Simulation summary

Mg₂NiAg (P4/mmm), (110) surface, 10.8 Å film
functional: PBEsol
electron work function: 4.00 eV

Mg₂Sc₂MnS₆, film, in (110) orientation,, about 10 Å thick (on the ordered crystal's own axes)
functional: mBEEF
conduction band minimum below the vacuum level: 3.91 eV

β-MgMoO4 (C2/m), Mn substituting for Mg (site 2 of 2), 1 in 8
functional: HSE06
calculated widest gap in the density of states around E_F: 3.979 eV
calculated electronic gap between occupied and empty levels: 3.979 eV
net magnetic moment of the simulation cell (spin only): 5 μ_B
maximum atom-resolved spin moment: 4.357 μ_B
experimental value: MgMoO4 (C2/m): optical gap = 4.97 eV (the energy at which the edge's Urbach tails converge, from 100 to 500 K, by optical absorption, on a single crystal)

Mg6Bi2N (Fm-3m), (111) surface, 15.6 Å film
functional: HSE06
remark: doubtful: it includes the strain energy of another functional's geometry
surface energy σ: 0.50 J/m²